## 1T-platinum disulfide
r2SCAN meta-GGA results
calculated band gap: 0.8 eV
lab value: band gap 0.95 eV (layer-type structure)

## Sc3NiAl5 (P-62m, hexagonal)
PBEsol+DMFT results
calculated band gap: 0.0 eV

## ZrSe2 (C2/m)
HSE06 hybrid DFT results
calculated band gap: 1.2 eV
lab value: ZrSe2 (P-3m1): optical gap 1.2 eV (nominal composition, actually Se-deficient, optical measurements)

## In2AlGaTe4 (I-42m, tetragonal)
HSE06 hybrid DFT results
calculated band gap: 0.2 eV

## Ru3Ni (Pmm2, orthorhombic)
GGA-PBEsol results
calculated band gap: 0.0 eV

## HfTaRh6 (P4/mmm)
HISS+SOC results
calculated band gap: 0.0 eV

## Zn3CdS4 (P-43m, cubic)
DD-r²SCANH results
calculated band gap: 3.5 eV
lab value: Cd0.25Zn0.75S (alloy, P63mc): band gap 3.2 eV (film, optical absorption)

## beryllium selenide (P4_2/mnm, tetragonal), [001] axis strained uniaxially by +2%
PBEsol0 results
calculated band gap: 4.3 eV
lab value: unstrained BeSe (F-43m): band gap 4.0 eV

## Mg2CdZn2O5 (R-3m, rhombohedral)
r2SCAN meta-GGA results
calculated band gap: 2.1 eV

## Al3PAs2 (P3m1, trigonal)
B1WC results
calculated band gap: 2.4 eV

## ScIn2N3 (P-3m1, trigonal), (0001) biaxial strain, ε_∥ = -1.5%, ε_⊥ = 0
PBE0 results
calculated band gap: 3.1 eV

## Sn2SiGe3 (P3m1, trigonal)
DFT-LDA results
calculated band gap: 0.0 eV

## Sc2Te2Se (Cc, monoclinic)
HSE06 hybrid DFT results
calculated band gap: 1.2 eV

## BaZnTiSe4 (P4/nbm, tetragonal)
DD-r²SCANH results
calculated band gap: 3.2 eV

## Cs2SeF2Br2Cl2 (Fmmm, orthorhombic)
HSE06 hybrid DFT results
calculated band gap: 2.9 eV

## TaNbCN (R3m)
HISS results
calculated band gap: 0.0 eV

## LaCoAl5 (P4/mmm, tetragonal)
PBEsol+SOC results
calculated band gap: 0.0 eV

## Mo3IrCuAl3 (P3m1, trigonal)
HSE06 hybrid DFT results
calculated band gap: 0.0 eV

## ferrous pyrophosphate (C2/m, monoclinic)
PBEsol+DMFT results
calculated band gap: 4.3 eV

## BaSiO3 (R-3m)
HSE06 hybrid DFT results
calculated band gap: 5.3 eV

## Zn3Si (Pmmm, orthorhombic)
HSE06 hybrid DFT results
calculated band gap: 0.0 eV

## magnesium indium selenide (P-42m, tetragonal)
HSE06 hybrid DFT results
calculated band gap: 2.0 eV

## TiCu2Ga (P4/mmm, tetragonal)
r²SCAN+rVV10 results
calculated band gap: 0.0 eV

## Zr2PtS4Se2 (C2/m, monoclinic)
r2SCAN meta-GGA results
calculated band gap: 0.8 eV